## Mg2SSe (R-3m)
GGA-PBEsol results
remark: without LO-TO splitting
maximum zone-center phonon frequency (no LO-TO splitting): 345 cm-1

## zirconium gallium nitride Zr2GaN (P6_3/mmc), with the lattice vectors of Ti2GaN
SCAN+rVV10 results
near-Fermi-level density of states (DOS, window half-width ≈ 0.2 eV): 0.252 states/eV per atom

## Al3BP3N (Pmm2)
r2SCAN meta-GGA results
density: 2.648 g/cc
mean nearest-neighbour distance: 2.130 Å
lattice parameter along the a axis: 3.501 Å
unit cell dimension b: 3.530 Å
c-axis lattice parameter: 20.17 Å
average N-site bond length (4 nearest neighbors): 1.967 Å

## ruthenium(III) bromide (C2/m)
PBE0 results
maximum spin magnetic moment on a single atom: 0.883 μ_B
experiment: RuBr3 (BiI3-type honeycomb, R-3): ordered moment 0.74 μB (for Ru, 3 K, neutron powder diffraction)